Simulation summary

chalcopyrite silver gallium disulfide (space group I4̄2d, no. 122) was studied in GGA-PBEsol (remark: doubtful), where its total (electronic + ionic) dielectric constant equals 10.2. Experimentally, it has a static permittivity of 8.41 (average over crystal directions).

Within GGA-PBEsol, InAlN₂ (space group P3m1, no. 156) (+0.5% (0001) biaxial strain) (remark: doubtful) is found to have a total (electronic + ionic) dielectric constant of 11.0.

Within GGA-PBE, YSc₂In₂N₅ (space group Immm, no. 71) (-0.8% (001) biaxial strain) (remark: doubtful) is found to have a total (electronic + ionic) dielectric constant of 56.0.

rock-salt MgS (space group Fm-3m) (+5.4% shear strain between [001] and [110]) was studied in GGA-PBE, where its total (electronic + ionic) dielectric constant equals 16.5. In the lab, unstrained MgS (rock salt, Fm-3m) shows a static permittivity of 11.